Computed values

According to DFT-PBEsol, CsLiS (P6̄m2, No. 187) has a calculated E_gap of 2.39 eV.
According to DFT (r2SCAN), Li₂N₃Br (P4/mbm, No. 127) (remark: doubtful) has a mh* (harmonic average over directions) of 0.950 m0.
According to DFT-PBEsol, SrGa4O7 (C2/c) has an ε(0) of 11.2.
At the MACE-MPA-0 (machine-learned potential) level, Pd7Ga (Fm-3m) shows a lowest zone-center optical phonon frequency (negative if imaginary) of 30.73 cm⁻¹.
According to HSEsol, MnCuGa (P6₃/mmc, No. 194) (+2.4% equibiaxial strain in (112̄0), other strain components zero) has a density of states N(E) averaged over approximately EF ± 0.2 eV of 0.312 states/eV per atom, a near-EF spin polarization of -28.66 % and a largest local spin magnetic moment μ_spin of 4.239 μ_B.
According to PET-OMat-S (machine-learned potential), Zr5Co (P4/mmm) (on the lattice of Ti5Co) (remark: without LO-TO splitting) has a highest-frequency Γ mode without LO–TO splitting of 300 cm⁻¹.
According to DFT (r2SCAN), TiRuPt (P6₃/mmc, No. 194) has a ρ0λ along c of 9.873 10⁻¹⁶ Ω m².
At the evGW0@r2SCAN level, ordered In₀.₈Ga₀.₂P₀.₈Sb₀.₂ (Imm2, No. 44) shows a calculated minimum vertical band gap of 0.854 eV.
According to DFT (LDA), potassium carbodiimide (C2/m, No. 12) (remark: doubtful: it includes the strain energy of another functional's geometry) has a formation energy from the elements of -0.64 eV/atom.
According to DFT-PBEsol, NaAg₂BiCl₆ (R3, No. 146) has an ε(0) of 11.2.
At the PET-OMAD-S (machine-learned potential) level, ordered InSe₀.₅S₀.₅ (P2/m, No. 10) (remark: doubtful: it relaxed to a cell whose proportions differ from the given one's by over 8%) shows an incompressibility of 30 GPa.
At the DFT-PBEsol level, Ag₂HgGeTe₄ (I4̄, No. 82) ((001) plane strained biaxially by -1.5%) shows an atomic volume of 31.0 Å^3/atom.
According to DFT (r2SCAN), RuIn3 (P42/mnm) (+1.2% shear strain between [001] and [110]) has a strain-induced change in total energy of 0.665 meV per atom and a shear stress component of 0.790 GPa.
At the DFT-PBEsol level, InGa2P3 (I-4m2) (+2.4% biaxial strain in the (001) plane) shows a strain-induced change in total energy of 8.592 meV per atom and an average in-plane stress (σxx + σyy)/2 (tensile > 0) of 2.631 GPa.
At the DFT (r2SCAN) level, Rb₂SiSe₃ (P1̄, No. 2) shows an atomic volume of 33.9 Å^3/atom.
At the SOGGA level, Ca₂RuZn₆ (P3̄m1, No. 164) shows a density of states N(E) averaged over approximately EF ± 0.2 eV of 0.397 states/eV per atom.
According to PBEsol+DMFT, TiSi3C4 (Amm2) has a long-time d-shell moment in the paramagnet (maximum over sites) of 0.026 μ_B and a largest unscreened (instantaneous) d-shell local moment of 1.436 μ_B.
According to hybrid DFT (HSE06), MgHfF₆ (Fm3̄m, No. 225) has a unit-cell parameter a of 7.942 Å, a density of 4.200 g/cm^3 and an average nearest-neighbor distance of 1.983 Å. Experimentally, it has a = 7.916 Å (single crystal, 301 K, single-crystal X-ray diffraction).
According to hybrid DFT (HSE06), Al2In2PAsSb2 (Fmm2) (+2% uniaxial strain along [100], other dimensions held) has an average nearest-neighbor distance of 2.555 Å, a minimum distance from P to its nearest neighbors of 2.460 Å and a d_max from P to its first coordination shell of 2.596 Å.
According to rVV10, Hf₂SnSTe₅ (Cm, No. 8) has a formation energy from the elements of -0.63 eV/atom.
According to hybrid DFT (HSE06), ScRhPd₂ (P4/mmm, No. 123) has an elastic tensor component C13 of 137.4 GPa, an elastic tensor component C33 of 234.9 GPa, an elastic tensor component C44 of 92.13 GPa, a ν (Hill average) of 0.319, a polycrystalline longitudinal sound velocity of 5.180 km s⁻¹ and a shear sound speed (polycrystalline) of 2.669 km s⁻¹.
According to r2SCAN+D3(BJ), W2SeSTe2 (P1) (remark: doubtful) has a me* of 0.66 m0.
At the SCAN level, Al₅P₃O₃ (Pmm2, No. 25) shows a calculated minimum vertical band gap of 1.098 eV.
At the PET-OMAD-S+D3(BJ) (machine-learned potential) level, HfZrTiS₆ (Cm, No. 8) (uniaxial strain ε = +1.2% along [010]) shows a lowest zone-center optical phonon frequency (negative if imaginary) of 61.61 cm⁻¹.
At the DFT-PBEsol level, TiMo₂CN₂ (P3m1, No. 156) shows a net magnetization of 0.04 μB per atom.
At the DFT (r2SCAN) level, ScPt₂Zn (Fmmm, No. 69) shows a density of states N(E) averaged over approximately EF ± 0.4 eV of 0.291 states/eV per atom.
According to HISS, VMoGe₄ (Cmmm, No. 65) has a calculated E_gap of 0.00 eV.
According to DFT (r2SCAN), CsK4ClI4 (Immm) has a mh* (harmonic average over directions) of 1.207 m0, a highest Γ-point phonon frequency of the simulation cell of 125.2 cm⁻¹ and a mixing energy relative to Cs₅ClI₄ and K₅ClI₄ in the Immm structure of 9.995 meV per atom.
According to DFT (r2SCAN), bismuth(III) sulfide (P4̄2₁c, No. 114) has a one-third of the trace of the high-frequency dielectric tensor of 9.053 and a n∞ (orientational average) of 3.009. Experimentally, Bi2S3 (orthorhombic, Pnma) has an electronic permittivity of 10.9.
At the BEEF-vdW level, Zr₃Pd₂PtZn₃In₃ (Imm2, No. 44) shows a density of states N(E) averaged over approximately EF ± 0.4 eV of 0.383 states/eV per atom.
At the DFT-PBEsol level, Mg₂B (P3̄m1, No. 164) shows a bulk resistivity at room temperature of 6.1 μΩ-cm.
According to hybrid DFT (HSE06), Mg4HgZnTe6 (P3m1) (on the lattice of Cd4HgZnTe6) has a calculated E_gap of 1.42 eV.